Formula & Space group & Case & Theory & Remark & Result & measured \\
\hline
CaNd2Te4 & I-42d & - & HSE06 & 4f levels left out & calculated least direct gap 1.73 eV & - \\
Sr-åkermanite (MgO7Si2Sr2) & P-421m, no. 113 & - & G₀W₀@r2SCAN (with r2SCAN's spin-orbit coupling added) & - & calculated least direct gap by G0W0 with spin-orbit coupling 8.06 eV; calculated excess of the least direct gap over the band gap by G0W0 with spin-orbit coupling 0.33 eV & - \\
LiYGa4 & P-6m2 & - & r2SCAN+rVV10 & - & mean surface energy of the equilibrium shape 1.25 J/m²; share of the equilibrium shape on its main form of face 34 %; flatness of the equilibrium shape 1.269; elongation of the equilibrium shape 1; sphericity of the equilibrium shape 0.96; formation energy of a 5 nm particle -0.401 eV per atom & - \\
Ir7MoN16 & P1, no. 1 & - & r2SCAN & the magnetic order is undecided & magnetic moment 0.04 μB/atom & - \\
AlSe & R-3m, no. 166 & - & HSE06 & - & calculated least direct gap 2.71 eV; calculated band gap with spin-orbit coupling 1.71 eV & - \\
Y3Ga4 & Immm & elements: metals & r2SCAN & - & energy of the cheapest swap of two unlike atoms 3.02 eV & - \\
AsF48N8O16Sb7 & Immm, no. 71 & - & optB86b-vdW & - & magnetic moment 0.00 μB/atom & - \\
Cu2Se3SiTeZn & Cm, no. 8 & - & HSE06 & - & calculated least direct gap 1.37 eV; calculated band gap with spin-orbit coupling 1.29 eV; density 5.33 g/cm³; energy above competing phases 17 meV/atom & - \\
Be3Ta2 & Cmcm, no. 63 & - & r2SCAN & - & formation energy -0.21 eV/atom & - \\
AgAl & P-6m2 & (10-10) surface & r2SCAN & - & adsorption energy of H2O by r2SCAN -0.52 eV; adsorption energy of NH3 by r2SCAN -0.84 eV; adsorption energy of H2O less that of NH3 by r2SCAN 0.322 eV & - \\
GaTi6N3 & P21/m & - & r2SCAN & - & formation energy -1.34 eV/atom & - \\
CGeZr3 & Cmcm, no. 63 & - & r2SCAN & - & volume 17.5 Å³/atom & - \\
Mo2C & Pbcn & - & r2SCAN & - & elongation of the equilibrium shape 1.04; flatness of the equilibrium shape 1.05; share of the equilibrium shape on its main form of face 33 %; mean surface energy of the equilibrium shape 2.82 J/m²; formation energy of a 5 nm particle 0.143 eV per atom; sphericity of the equilibrium shape 0.95 & - \\
InAlO3 & P63/mmc & - & HSE06, of the electrons alone, at long wavelengths & - & birefringence 0.067; refractive index 1.868 & - \\
Ca3O7Ti2 & I4/mmm, no. 139 & - & HSE06 & - & calculated least direct gap 3.86 eV & Ca3O7Ti2 (Cmc21): band gap = 3.94 eV (single crystal, 300 K, optical absorption) \\
Bi24NbSb7Se48 & P1 & - & r2SCAN+rVV10 & - & bulk modulus 30 GPa & - \\
CuGa3Ta2 & P63/mmc, no. 194 & - & r2SCAN & - & formation energy -0.28 eV/atom & - \\
Cl3Gd2N & P-1, no. 2 & - & r2SCAN & the magnetic order is undecided & largest atomic moment 6.84 μB; magnetisation 0.00 T; lead of parallel spins over the best other order -3 meV per magnetic atom & - \\
GaNiZn & P42/mmc, no. 131 & - & r2SCAN & - & shear modulus 57 GPa; Young's modulus 148 GPa & - \\
Rb2SiSeS2 & C2/m & - & r2SCAN+rVV10 & - & magnetic moment 0.00 μB/atom & - \\
AlS & P63/mmc, no. 194 & - & HSE06 & - & calculated band gap 2.14 eV & - \\
Al2B2CrMo & Amm2, no. 38 & - & r2SCAN & - & density 5.68 g/cm³; energy above competing phases 31 meV/atom; cohesive energy 5.16 eV/atom; states at Fermi level 0.24 per eV per atom & - \\
B2Fe5Ni3Y2 & P6mm, no. 183 & - & r2SCAN & - & shear modulus 86 GPa; Young's modulus 218 GPa & - \\
AlW2 (01-11) & P-3m1, no. 164 & - & r2SCAN & - & surface energy 2.60 J/m2 & - \\